Calculated properties

Li5Sb in R32 by GGA-PBE → DOS near E_F (about ±0.2 eV) 0.401 states/eV per atom
AlLa3 in Pm-3m by r²SCAN → theoretical density 5.936 g/cm^3, average nearest-neighbor distance ⟨d_NN⟩ 3.527 Å, lattice parameter a 4.988 Å, average distance from the Al site to its 12 nearest neighbors 3.527 Å [lab value: density 5.576 g/cm³ (cubic, X-ray density), a = 5.093 Å (Cu3Au type)]
O6Pb2SnZr in Amm2, -1.5% isotropic strain within the (100) plane by GGA-PBEsol → theoretical E_gap 2.2 eV
AsBiLuY in R3m by PBEsol+SOC (remark: doubtful: it includes the strain energy of another functional's geometry) → formation energy -1.1 eV/atom
GeNNa in P63mc by PET-OMat-S (machine-learned potential) → formation energy -0.2 eV/atom
Ge3Se2Sn2Te3 in Cm, +1.5% isotropic strain within the (001) plane by PET-OMAD-S (machine-learned potential) → atomic volume 27 A^3/atom
O2Ti in Pnma by GFN1-xTB (tight binding) (remark: doubtful: it relaxed to a cell whose proportions differ from the given one's by over 8%) → atomic volume 15 A^3/atom [lab value: O2Ti (P42/mnm): volume 10.38 Å³/atom (diffraction)]
Hg3SnS2Te2 in P4/mmm by r²SCAN → atomic volume 26 A^3/atom
Nb2Se6Sn, nanosheet, lattice parameters set to SnNb2S6 values by GGA-PBEsol → work function Φ 4.9 eV
MgZn5S6 in R3 by BLYP → directional harmonic mean hole mass ⟨1/m_h*⟩⁻¹ 0.437 mₑ
MoS2, nanosheet, ε_yy = +1.6%, other strain components zero, y in-plane and ⊥ shortest lattice vector by non-SCC DFTB+LJ (tight binding) (remark: without LO-TO splitting) → top zone-centre optical mode 720 cm^-1
Fe3Ni2 in P4/mmm, -2% isotropic strain within the (001) plane by EAM (force field) (remark: doubtful: it relaxed to a cell whose proportions differ from the given one's by over 8%) → atomic volume 10 A^3/atom
ordered In0.5Ga0.5Se in P-3m1, -1.2% isotropic strain within the (0001) plane by PBE+D3(BJ) → directional harmonic mean hole mass ⟨1/m_h*⟩⁻¹ 0.191 mₑ, strain energy E_s 2.373 meV/atom, mean in-plane normal stress in the tension-positive convention -1.135 GPa
HfSSe in R3m, uniaxially strained by -1.2% along [1-100] by PET-OMat-S+D3(BJ) (machine-learned potential) → strain energy E_s 0.821 meV/atom, axial stress under uniaxial loading (tensile positive) -1.113 GPa
cubic N4Si3, applied [001]–[110] shear of +5.4% by PBE+D3 → theoretical minimum direct band gap 2.625 eV [lab value: unstrained N4Si3 (Fd-3m): band gap 4.85 eV (powder, soft X-ray emission and absorption)]
HfN5NbTi3 in I4mm by PET-OMat-S (machine-learned potential) → atomic volume 10 A^3/atom
Ge2Sc2Te5 in P-3m1 by RPBE → average electron effective mass 0.49 mₑ
A15 Nb3Pt in Pm-3n by GGA-PBE → DOS near E_F (about ±0.2 eV) 1.263 states/eV per atom
Al2GaN4Y in P-42m, lattice parameters set to ScGaAl2N4 values by PET-OMat-S (machine-learned potential) → wavenumber of the lowest-lying optical phonon at the Brillouin zone centre (negative if imaginary) 151.3 cm^-1
Co2ZrSi2 in I4/mmm, -2% biaxial strain in the (110) plane by GGA-PBE → atomic volume 13 A^3/atom
Mn2AlB2 MAB phase in Cmmm, +1% uniaxial strain along [100], other dimensions held by GGA-PBE → average nearest-neighbor distance ⟨d_NN⟩ 2.015 Å, shortest center-to-vertex distance in the Al coordination polyhedron 2.285 Å, longest Al–neighbour distance in the first coordination sphere 2.285 Å
PtSnS in P213, +2.25% shear strain between [110] and [001] by GGA-PBEsol → strain energy E_s 1.722 meV/atom, shear stress 1.287 GPa
half-Heusler NiSiTi, -3.6% (110) biaxial strain, out-of-plane dimension fixed by GGA-PBE → theoretical E_gap 0.7 eV
GaAlO3 in R3c by GGA-PBEsol → wavenumber of the lowest-lying optical phonon at the Brillouin zone centre (negative if imaginary) 189.2 cm^-1, one-third of the trace of the high-frequency dielectric tensor 3.801
AlO8Si2Ta in I-4m2 by DFT-LDA → formation energy -3.2 eV/atom
N2TaV in P3m1 by PET-OMat-S (machine-learned potential) → wavenumber of the lowest-lying optical phonon at the Brillouin zone centre (negative if imaginary) 112.4 cm^-1
BrCs6IO2 in P4/mmm by SevenNet-0 (machine-learned potential) → formation energy -1.3 eV/atom
ordered NaCl0.6I0.4 in C2/m by GGA-PBE → lattice parameter a 14.10 Å, length of lattice vector b 4.284 Å, unit-cell edge length c 10.55 Å, theoretical density 2.843 g/cm^3, average nearest-neighbor distance ⟨d_NN⟩ 2.898 Å, lattice angle β of the conventional cell 119.5 degrees
AsNPbZr in P3m1, at 4 GPa by DFT-LDA → atomic volume 20 A^3/atom
Ba2Mn2OSb2 in P63/mmc, uniaxially strained by -1% along [0001] by PET-OMat-S (machine-learned potential) → atomic volume 29 A^3/atom [lab value: unstrained Ba2Mn2OSb2 (P63/mmc): volume 27.50 Å³/atom (diffraction)]
PbGeO3 in Pm-3m, +1% uniaxial strain along [001] by HSE → theoretical minimum direct band gap 2.882 eV
MgHg2CoO4 in Cm by SevenNet-l3i5 (machine-learned potential) → highest Gamma-point phonon wavenumber of the calculated cell 544.1 cm^-1